DFT results

rSCAN predicts that chromium silicon telluride (#148) has a net magnetic moment μ of 0.60 μB per atom. In experiments on CrSiTe3 (R-3), the saturation moment per atom is 0.6 μB (layered van der Waals honeycomb, single crystal, 2 K, isothermal magnetization). WC gives a H-for-O substitution (next to 4 Ca) in calcium pyrotantalate (#227) (substitution level 1/28) (remark: doubtful) a total magnetic moment per cell of 0.001 Bohr magnetons and a largest local magnetic moment (spin contribution) of 0.000 Bohr magnetons. r2SCAN meta-GGA gives barium aluminum niobate (#123) a cell parameter a of 4.012 Å and a c-axis lattice parameter of 7.999 Å. MVS predicts that a two-dimensional structure of VTeI (#11) (2 layers thick) has a net magnetic moment μ of 0.67 μB per atom. GGA-PBEsol gives the (001) surface plane of Sn2HgBi2 (#2) (11.5-Å-thick slab) a ⟨d_NN⟩ of 3.005 Å, a vertical distance between the film's topmost and bottommost nuclei of 10.17 Å and a shortest nearest-neighbor distance of 2.936 Å. PET-OMat-S (machine-learned potential) gives SnPb5SeTe5 (#6) a volume of 34.4 Å³ per atom. WC predicts that the (100) surface plane of MgScHf (#129) (6.3-Å-thick slab) (remark: doubtful: it includes the strain energy of another functional's geometry) has a surface energy per unit area of 1.56 J/m². GGA-PBEsol predicts that the (100) surface plane of VW8 (#139) (4.7-Å-thick slab) has a vacuum work function of 4.09 eV. GGA-PBEsol gives SrLaZn2Si2 (#164) a compression modulus of 67 GPa. GGA-PBEsol predicts that Ba2LaAg6 (#191) (remark: without LO-TO splitting) has a highest phonon wavenumber at q = 0 (without LO–TO splitting) of 158 1/cm. HSE06 hybrid DFT predicts that the (010) surface plane of SrY2Te4 (#63) (14.2-Å-thick slab) has a surface energy per unit area of 0.93 J/m². TASK predicts that a neutral Ga-on-N antisite defect (next to 1 B) in Ga2BN3 (#44) (30-site supercell) has a theoretical largest energy gap near the Fermi level of 1.430 eV and a theoretical HOMO-LUMO energy gap ΔE_HL of 1.430 eV. r2SCAN+SOC gives a neutral Sb-on-In antisite defect in InSbTe2 (#123) (32-atom cell, μ_i = μ_i(pure element)) (remark: doubtful: it includes the strain energy of another functional's geometry) an energy of formation of 1.03 eV. PET-OMAD-S (machine-learned potential) predicts that a Zn-for-Ag substitution (site 1 of 2) in Ag3Sn (#139) (substitution level 1/24) has a substitution energy E_sub of 0.13 eV. HSE06 hybrid DFT predicts that Ti2CoAl3 (P63/mmc) (remark: doubtful) has a Hill shear modulus of 94.73 GPa, a VRH Young's modulus of 225.5 GPa, an elastic constant C11 of 249.2 GPa, an elastic constant C12 of 68.90 GPa, an elastic constant C13 of 49.51 GPa and an elastic constant C33 of 257.9 GPa. DFT-LDA predicts that a neutral Br vacancy (site 1 of 4) in phosphorus pentabromide (#57) (48-site supercell) has a total magnetic moment per cell of 1 Bohr magnetons and a largest local magnetic moment (spin contribution) of 0.302 Bohr magnetons. DFT-LDA gives fcc iridium an average DOS within approximately ±0.2 eV of the Fermi level of 0.919 states/eV per atom and a mean Fermi velocity ⟨v_F⟩ of 7.877 10⁵ m/s. PET-OMAD-S (machine-learned potential) predicts that Zr4GaC2P (#187) has an elastic constant C44 of 109.5 GPa and a ν_VRH of 0.231. HSE06 hybrid DFT predicts that LaScCo2GeSi (#44) has a formation energy per atom of -0.55 eV atom⁻¹. HSE06 hybrid DFT predicts that the (110) surface plane of CaMgAu2 (#123) (9.7-Å-thick slab) has a vacuum work function of 3.24 eV. HSE06 hybrid DFT gives the (100) surface plane of RbCrI3 (#12) (20.4-Å-thick slab) a surface energy per unit area of 0.07 J/m². AM05 predicts that Nb4W3C3N4 (P3m1) has an average DOS within approximately ±0.4 eV of the Fermi level of 0.193 states/eV per atom. HSE06 hybrid DFT predicts that a Ga-for-Si substitution in Sr2AgGeSi2 (#69) (substitution level 1/8) has an average DOS within approximately ±0.4 eV of the Fermi level of 0.191 states/eV per atom. GGA-PBEsol predicts that the (110) surface of RuCo2Al3 (P4/mmm) (4.1 Å film) has a ⟨d_NN⟩ of 2.442 Å, a vertical distance between the film's topmost and bottommost nuclei of 2.345 Å and a shortest nearest-neighbor distance of 2.423 Å.